DFT results

MACE-MPA-0 (machine-learned potential) run on Sn₃PbGe₈ [Cm, No. 8] finished: polycrystalline transverse sound velocity = 1.891 km/s, θ_D from the mean sound velocity = 209.1 K
DFT (PBEsol) run on ReNi₈ [I4/mmm, No. 139] finished: enthalpy of formation = -0.03 eV/atom
r2SCAN meta-GGA run on dreyerite (BiVO₄) finished: mean atomic volume = 14.4 Å^3/atom [expt.: volume 14.63 Å³/atom (diffraction)]
GAM run on CoNiAg [I4mm, No. 107] finished: magnetization M = 0.81 μB/atom
DFT (PBEsol) run on SrCaCdTeO₆ [Cm, No. 8] finished: m_e* = 0.39 m0
rSCAN run on BaCu2SiS4 [I-42m], on the lattice of SrCu2SiS4 finished: calculated E_g = 1.51 eV
GAM run on NbPd₃Zn₂ [P4/mmm, No. 123] finished: density of states N(E) averaged over approximately E_F ± 0.2 eV = 0.452 states/eV per atom
PET-MAD-S 1.6 (machine-learned potential) run on Ca₄OS₃ [Pmn2₁, No. 31], shear strain of +3.6% between the [100] and [010] directions finished: lowest optical-branch frequency at the BZ center (negative for an imaginary mode) = 46.59 1/cm
GW (G0W0 from r2SCAN) run on Ruddlesden-Popper Ba2SnO4 [I4/mmm] finished: calculated E_g = 4.71 eV
r2SCAN+rVV10+SOC run on Hf₄NbMoC₆ [C2/m, No. 12] finished: mean atomic volume = 11.8 Å^3/atom
HSE06 hybrid DFT run on TaNbCo₆ [Fm-3m, No. 225] finished: enthalpy of formation = 0.26 eV/atom
r2SCAN meta-GGA run on Ru3AgCu2 [P4/mmm] finished: crystallographic density D_x = 10.95 g/cm3, mean nearest-neighbour distance = 2.573 Å, a-axis lattice constant = 2.573 Å, lattice parameter c = 12.32 Å, average distance from the Ru site to the atoms in its nearest-neighbour shell = 2.748 Å
DFT-LDA run on Cs₂KAl₃Bi₃H₃ [R3, No. 146] finished: hole effective mass m_h* harmonically averaged over directions = 0.129 m0, G_H = 17.66 GPa, polycrystalline Young's modulus (Hill) = 43.87 GPa, highest Γ-point phonon frequency of the simulation cell = 1656 1/cm, excess enthalpy over a mechanical mixture of P3m1 CsAlBiH and P3m1 KAlBiH = 1.729 meV per atom, Poisson's ratio (Hill) = 0.242
r2SCAN+rVV10 run on CuHg₂InSe₄ [I-4, No. 82] (remark: doubtful: it includes the strain energy of another functional's geometry) finished: enthalpy of formation = -0.38 eV/atom
HSE06 hybrid DFT run on ReSTe [P-6m2, No. 187] (remark: doubtful: it includes the strain energy of another functional's geometry) finished: enthalpy of formation = 0.02 eV/atom
DFT (PBEsol) run on YLuInO₂ [I4mm, No. 107] finished: enthalpy of formation = -2.48 eV/atom
r2SCAN meta-GGA run on Al₅Ga [Cmmm, No. 65] finished: enthalpy of formation = 0.03 eV/atom
HSEsol run on Ti₂NbNi [Cmmm, No. 65] finished: mean atomic volume = 14.9 Å^3/atom
DFT (PBEsol) run on Bi₄Se₃O₄ [Amm2, No. 38], (010) in-plane biaxial strain of -1.2% (remark: without LO-TO splitting) finished: highest phonon wavenumber at q = 0 (without LO–TO splitting) = 409 1/cm
DFT (PBEsol) run on CoAgSn4 [P4/mmm] finished: K_0 = 79 GPa
MACE-MPA-0 (machine-learned potential) run on YbCo2Ge2 [I4/mmm] finished: mean atomic volume = 16.0 Å^3/atom
DFT (PBEsol) run on Ru₅Ge₂Si₃ [P4/mmm, No. 123] finished: density of states N(E) averaged over approximately E_F ± 0.2 eV = 0.145 states/eV per atom, G_H = 104.7 GPa, polycrystalline Young's modulus (Hill) = 277.0 GPa, elastic tensor component C11 = 500.1 GPa, elastic tensor component C12 = 136.5 GPa, elastic tensor component C13 = 148.5 GPa
r2SCAN meta-GGA run on Ge3Sn [C2/m] finished: density of states N(E) averaged over approximately E_F ± 0.2 eV = 0.016 states/eV per atom
AM05 run on NaTl₂NbSe₄ [I-42m, No. 121] finished: enthalpy of formation = -0.65 eV/atom
r2SCAN meta-GGA run on HfS₂ [C2/m, No. 12] finished: average nearest-neighbor distance at the 6-coordinate Hf site = 2.540 Å
r2SCAN meta-GGA run on Mg₂VAs₃ [Cmc2₁, No. 36] (remark: doubtful: the gap is so narrow that the bands may be inverted) finished: m_e* = 0.74 m0
HSE06 hybrid DFT run on Ca2CdZnSe4 [Amm2] finished: calculated E_g = 2.49 eV
r2SCAN meta-GGA run on MgSnBi₂ [I-42d, No. 122] finished: crystallographic density D_x = 6.195 g/cm3, mean nearest-neighbour distance = 2.892 Å, a-axis lattice constant = 6.726 Å, lattice parameter c = 13.30 Å, average nearest-neighbor distance at the 4-coordinate Bi site = 2.901 Å
DFT (PBEsol) run on Ta₆C₅ [C2/m, No. 12], (001) in-plane biaxial strain of -2% (remark: without LO-TO splitting) finished: highest phonon wavenumber at q = 0 (without LO–TO splitting) = 738 1/cm
r2SCAN meta-GGA run on Hf₂CSb [R-3m, No. 166], in the Ti₂CSb lattice finished: mean nearest-neighbour distance = 2.372 Å, average nearest-neighbor distance at the 3-coordinate Hf site = 2.206 Å
HSE06 hybrid DFT run on CaMgPd₆ [P4/mmm, No. 123] finished: density of states N(E) averaged over approximately E_F ± 0.2 eV = 0.568 states/eV per atom
PET-OMat-S (machine-learned potential) run on B3 MgTe (remark: without LO-TO splitting) finished: highest phonon wavenumber at q = 0 (without LO–TO splitting) = 224 1/cm [expt.: MgTe (phase not stated): zone-centre TO phonon 235 cm⁻¹ (300 K, Raman spectroscopy)]